DFT results

formula & space group & functional & remark & cell volume per atom [Å³ per atom] & experiment \\
\hline
siderite (FeCO3) & R-3c & r²SCAN & not the ground state & 9.6 & volume = 9.75 Å³/atom (diffraction) \\